First-principles data

Crystal	Space group	Method	Remark	Result	measured
BaAuGe3	I4mm	MS-B86bl	-	density of states within about 0.2 eV of the Fermi level 0.235 states/eV per atom	-
Cu2Al	P-3m1	GGA-PBEsol	-	volume 12 Å³/atom	-
chalcopyrite AgInTe2	-	MACE-MPA-0 (machine-learned potential)	without LO-TO splitting	highest zone-center phonon frequency 153 cm-1	highest zone-centre phonon = 168 cm⁻¹ (far-infrared reflectivity)
Na2LaBiTe4	P2/m	r²SCAN	doubtful: two programs disagree under PBEsol	hole mass (harmonic mean over directions) 0.414 m_e	-